Simulation summary

compound  symmetry  case  method  remark  result  experiment
ScIn2Ga2N5  Cm  -  DD-r²SCANH  -  calculated largest gap near EF 2.455 eV; calculated gap between the highest occupied and lowest unoccupied levels 2.455 eV  -
monoclinic B2CaS4  Cc, No. 9  v_S⁰ center (site 2 of 4), 42-atom supercell  HSE06  -  calculated largest gap near EF 3.352 eV; calculated gap between the highest occupied and lowest unoccupied levels 3.352 eV  -
Mg2ZnO3  Ama2  Cl substituting for O (site 1 of 3), 1 in 12  HSE06  -  calculated largest gap near EF 3.429 eV; calculated gap between the highest occupied and lowest unoccupied levels 0.000 eV  -
orthorhombic BaCuLaS2Se  Cmcm, No. 63  -  LDA  -  calculated largest gap near EF 1.228 eV; calculated gap between the highest occupied and lowest unoccupied levels 1.228 eV  -
monoclinic Ge2Si  C2, No. 5  -  HSE06  -  calculated largest gap near EF 1.281 eV; calculated gap between the highest occupied and lowest unoccupied levels 1.281 eV  -
monoclinic Cd3Hg2Se2Te3  Cm, No. 8  v_Te⁰ center (next to 4 Cd), 30-atom supercell  HSE06  -  calculated largest gap near EF 1.416 eV; calculated gap between the highest occupied and lowest unoccupied levels 1.416 eV  -
rhombohedral AgCl6InLi2  R3, No. 146  Sn_In center, 1 in every 4 substituted  PBEsol  -  calculated largest gap near EF 1.294 eV; calculated gap between the highest occupied and lowest unoccupied levels 0.109 eV  -
tetragonal Al5As6In  P-4m2, No. 115  Ge_Al center (site 2 of 3), 20% Ge-doped  HSE06  doubtful  calculated largest gap near EF 0.839 eV  -
monoclinic Ag2CO3  -  Zr_Ag center, 1 in every 12 substituted  HSE06  -  calculated largest gap near EF 0.513 eV; calculated gap between the highest occupied and lowest unoccupied levels 0.000 eV  undoped Ag2CO3 (monoclinic, P21/m): band gap 2.5 eV
orthorhombic MgO3Si  Imm2, No. 44  -  r²SCAN+rVV10  -  calculated largest gap near EF 5.518 eV; calculated gap between the highest occupied and lowest unoccupied levels 5.518 eV  MgO3Si (enstatite, Pbca): band gap 8.8 eV (300 K, normal-incidence specular reflectance)
orthorhombic Ag2GeSSe2  Cmc21, No. 36  Sb_Ge center, 1 in every 6 substituted  HSE06  -  calculated largest gap near EF 1.257 eV; calculated gap between the highest occupied and lowest unoccupied levels 0.000 eV  -
ilmenite LiNbO3  -  Si_O center, 1 in every 24 substituted  DD-PBE0  -  calculated largest gap near EF 2.774 eV; calculated gap between the highest occupied and lowest unoccupied levels 2.441 eV  undoped LiNbO3 (R3c): optical gap 3.9 eV (single crystal)
trigonal AsCd6S2Se5Zn2  P3m1, No. 156  distant dopant pair  WC  doubtful  calculated largest gap near EF 0.314 eV  -
Li3RhH4  Cmcm  neutral Li interstitial, 48-atom cell  WC  -  calculated largest gap near EF 0.382 eV; calculated gap between the highest occupied and lowest unoccupied levels 0.000 eV  -
hexagonal BiFS  P63mc, No. 186  S_i⁰ center, 24-atom supercell  DD-RSH-CAM  doubtful: the cells may differ in a second way, such as a distortion that only some of them made, so their differences needn't come from the stated change  calculated largest gap near EF 2.348 eV; calculated gap between the highest occupied and lowest unoccupied levels 2.348 eV  -
chalcopyrite AlCuS2  I-42d, No. 122  Ti_Cu center, 1 in every 8 substituted  PBEsol  doubtful: the moment doesn't fit the electron count, so bands are partly filled on this k-mesh  calculated largest gap near EF 1.194 eV; calculated gap between the highest occupied and lowest unoccupied levels 0.000 eV  undoped AlCuS2 (chalcopyrite, I-42d): band gap 3.5 eV (298 K)
orthorhombic Cu2S3Si  Cmc21, No. 36  vanadium dopant on a silicon site, 1 in every 6 substituted  GW (G0W0 from r²SCAN)  doubtful  calculated largest gap near EF 0.878 eV  undoped Cu2S3Si (Cc): band gap 2.56 eV (powder)
InAl2As3  Pmn21  Ga substituting for In, 1 in 4  HSE12s  -  calculated largest gap near EF 1.766 eV; calculated gap between the highest occupied and lowest unoccupied levels 1.766 eV  -
InGaN2  P-4m2  As substituting for N (next to 4 In), 1 in 16  PBE0-1/3  -  calculated largest gap near EF 1.888 eV; calculated gap between the highest occupied and lowest unoccupied levels 1.888 eV  In0.5Ga0.5N (alloy, wurtzite, P63mc): band gap 1.75 eV (film, 295 K, optical absorption)
Ruddlesden-Popper F7K3Ni2  -  Ba_K center (9-fold site), 1 in every 6 substituted  DD-r²SCANH  not the ground state  calculated largest gap near EF 6.359 eV; calculated gap between the highest occupied and lowest unoccupied levels 0.000 eV; total spin moment per cell 7 μB; largest on-site spin moment 1.751 μB  -
Dion–Jacobson layered perovskite BiCsNb2O7  -  -  HISS  -  calculated largest gap near EF 4.629 eV; calculated gap between the highest occupied and lowest unoccupied levels 4.629 eV  -
tetragonal Al6As5Sb  P-4m2, No. 115  -  r²SCAN+SOC  -  calculated largest gap near EF 1.280 eV; calculated gap between the highest occupied and lowest unoccupied levels 1.280 eV  -
monoclinic Ge4O12TiZr  C2, No. 5  -  HSE06  -  calculated largest gap near EF 5.380 eV; calculated gap between the highest occupied and lowest unoccupied levels 5.380 eV  -
monoclinic Ge2HfO8Zr  Pm, No. 6  H_i⁰ center, 24-atom supercell  rev-vdW-DF2  -  calculated largest gap near EF 2.213 eV; calculated gap between the highest occupied and lowest unoccupied levels 0.000 eV  -
wurtzite CdSe  P63mc  Be substituting for Cd, 12.5% Be  HSE12s  -  calculated largest gap near EF 1.867 eV; calculated gap between the highest occupied and lowest unoccupied levels 1.867 eV  undoped CdSe (wurtzite, P63mc): band gap 1.75 eV (298 K)
orthorhombic CCs  Pnma, No. 62  P_C center (6-fold site), 1 in every 16 substituted  HSE06  -  calculated largest gap near EF 2.233 eV; calculated gap between the highest occupied and lowest unoccupied levels 1.097 eV; total spin moment per cell 1 μB; largest on-site spin moment 0.255 μB  -
orthorhombic Mo2NbReTe8  Pmm2, No. 25  Se_Te center (site 4 of 4), 1 in every 32 substituted  DD-RSH-CAM  -  calculated largest gap near EF 0.972 eV; calculated gap between the highest occupied and lowest unoccupied levels 0.972 eV  -
M'-type lutetium tantalate  -  Sb-on-Lu substitution, 1-in-4 replacement  DD-r²SCANH  -  calculated largest gap near EF 4.503 eV; calculated gap between the highest occupied and lowest unoccupied levels 4.503 eV  -
tetragonal Al2SrTe4  P4/nbm, No. 125  Pb_Al center (site 2 of 2), 1 in every 8 substituted  MS-B86bl  -  calculated largest gap near EF 1.398 eV; calculated gap between the highest occupied and lowest unoccupied levels 0.000 eV  -
tetragonal KTe2Tl  I4/mcm, No. 140  Sb_Te center, 1 in every 16 substituted  r²SCAN0  doubtful  calculated largest gap near EF 1.557 eV; calculated gap between the highest occupied and lowest unoccupied levels 1.557 eV  -
chalcopyrite CdP2Sn  I-42d, No. 122  F_P center, 1 in every 16 substituted  DD-r²SCANH  -  calculated largest gap near EF 1.202 eV; calculated gap between the highest occupied and lowest unoccupied levels 1.202 eV  undoped CdP2Sn (chalcopyrite, I-42d): band gap 1.17 eV (298 K, direct)
TlSe-type InGaTe2  I4/mcm  -  HSE06  -  calculated largest gap near EF 0.237 eV; calculated gap between the highest occupied and lowest unoccupied levels 0.237 eV  -